Computed values

Within DFT (r2SCAN), rhombohedral Al₃Ga₂P₃As₂ (space group R3m, No. 160) ((0001) biaxial strain, ε = -1%) (remark: without LO-TO splitting) is found to have a top zone-centre optical mode of 459 1/cm.
Within DFT (PBEsol), tetragonal AgZr₂Hf (space group P4/mmm, No. 123) (remark: doubtful) is found to have a Drude plasma energy ħω_p along the c axis of 2.907 eV and a ρλ product along [001] of 26.06 10⁻¹⁶ Ω m².
tetragonal ZnCuIrZr (space group I4̄m2, No. 119) was studied in hybrid DFT (HSE06), where its min. optical phonon freq. at Γ (imag. as negative) equals 121.6 1/cm.
Ir2Cu2Ag (space group C2/m) was studied in DFT (PBEsol) (remark: doubtful: it relaxed to a cell whose proportions differ from the given one's by over 8%), where its min. optical phonon freq. at Γ (imag. as negative) equals 53.27 1/cm.
Within PBE0, PbHg3ZnTe5 (space group R3m) is found to have a computed direct band gap of 1.352 eV.
Within GW (G0W0@r2SCAN), tetragonal Sc₂Ca₃O₆ (space group I4/mmm, No. 139) (at 6 GPa) is found to have a computed band gap Eg of 4.83 eV.
tetragonal CsIF (space group I4/mmm, No. 139) was studied in DFT-LDA, where its min. optical phonon freq. at Γ (imag. as negative) equals 32.55 1/cm.
Within DFT (PBEsol), rhombohedral Ge₆SiC (space group R3m, No. 160) (+0.5% [0001] uniaxial strain) is found to have a density of states within about 0.2 eV of the Fermi energy of 0.088 states/eV per atom, an E_strain of 0.269 meV per atom and a uniaxial stress σ (positive in tension) of 0.871 GPa.
Within MS2, monoclinic Ta₂O₅ (space group C2/m, No. 12) (at 9 GPa) is found to have an atomic volume of 12.9 Å^3/atom. Measurements on Ta2O5 (Pmmm) at ambient pressure find a volume of 12.73 Å³/atom (diffraction).
orthorhombic Mo₄VNb (space group Cmmm, No. 65) was studied in SevenNet-l3i5 (machine-learned potential), where its bulk elastic modulus equals 230 GPa.
Within DFT (PBEsol), tetragonal AuNi₂W (space group P4/mmm, No. 123) (keeping the WNi₂Cu lattice) is found to have a ρph(300 K) in the ab plane of 7.119 μΩ·cm, a phonon contribution to the c-axis resistivity at 300 K of 8.146 μΩ·cm, an electron-phonon coupling constant λ of 0.246 and a 300 K electron mean free path of 13.23 nm.
cubic Sn₃Pt₄Ti₄Si (space group P4̄3m, No. 215) was studied in PET-OMAD-S (machine-learned potential), where its atomic volume equals 18.7 Å^3/atom.